{"formula": "Au5 Cu5 Sn2", "sg": "P2", "case": "at 10 GPa", "xc": "PBEsol", "volume per atom [Å³ per atom]": 15}
{"formula": "Bi1 Ga1 In2 Te6", "sg": "Cm", "xc": "rev-vdW-DF2", "volume per atom [Å³ per atom]": 33}
{"formula": "Ge1 S2", "sg": "Fd-3m", "xc": "MACE-MPA-0 (machine-learned potential)", "volume per atom [Å³ per atom]": 20, "lab value": "Ge1 S2 (I-42d): volume = 22.88 Å³/atom (diffraction)"}
{"formula": "C7H3F2As", "sg": "P21/m", "xc": "r²SCAN+D4", "reciprocal of the direction-averaged inverse hole effective mass [m_e]": 2.910}